First-principles data

At the r2SCAN meta-GGA level, Mg3Al2O6 (R3m, rhombohedral) shows a hole effective mass (harmonic mean over directions) of 2.953 m_e, a G_Hill of 59.79 GPa, a Young's modulus (Voigt–Reuss–Hill average) of 160.3 GPa, a C11 of 254.2 GPa and a C12 of 155.9 GPa. According to optB88-vdW, Pb2Pd3O5 (Cmmm, orthorhombic) (at 15 GPa) (remark: doubtful) has a density of electronic states g(E) within roughly 0.2 eV on either side of the Fermi level of 0.571 states/eV per atom. According to N12, Hf4TiV (Amm2, orthorhombic) has a density of electronic states g(E) within roughly 0.2 eV on either side of the Fermi level of 1.751 states/eV per atom, a spin polarisation near the Fermi level of -15.77 % and a max. atomic spin moment ms of 1.026 μ_B. According to PBEsol+DMFT, FeCu3 (I4/mmm, tetragonal) has a maximum dynamically screened moment of a d shell in the paramagnetic state of 2.443 μ_B and a highest instantaneous on-site magnetic moment of the d electrons of 2.635 μ_B. At the HSE06+D3 level, phosphorus (P) (R-3m, rhombohedral) ([0001] axis strained uniaxially by +2.4%) shows a theoretical minimum direct band gap of 4.172 eV, a strain energy per atom of 0.333 meV/atom and a stress along the uniaxial loading direction (positive for tension) of 0.178 GPa. Experimentally, unstrained P (black phosphorus, Cmce) has a band gap of 0.36 eV (powder, microwave conductivity). According to PBEsol+SOC, Fe3Ni (Pm-3n, cubic) has a theoretical VBM–CBM gap of 0.00 eV. At the HSE06 hybrid DFT level, Mn2CrGeS6 (R3) (+1.5% uniaxial strain along [0001]) shows a net magnetization of 1.03 μB/atom. According to rVV10, C18H12Br4 (P-1, triclinic) (remark: doubtful) has a hole effective mass (harmonic mean over directions) of 0.491 m_e. At the DFT (PBEsol) level, W3MoO12 (Pmmm, orthorhombic) ((010) biaxial strain, ε = -1.6%) (remark: doubtful) shows a me* of 0.22 m_e. At the MACE-MPA-0 (machine-learned potential) level, Cd6STe5 (P3m1, trigonal) shows a ΔEf of -0.49 eV atom⁻¹. According to DFT (PBEsol), LiS8 (Cm, monoclinic) has a ΔEf of -0.14 eV atom⁻¹. According to DFT (PBEsol), In2Al4As5Sb (P3m1, trigonal) (at 4 GPa) has a theoretical minimum direct band gap of 0.629 eV.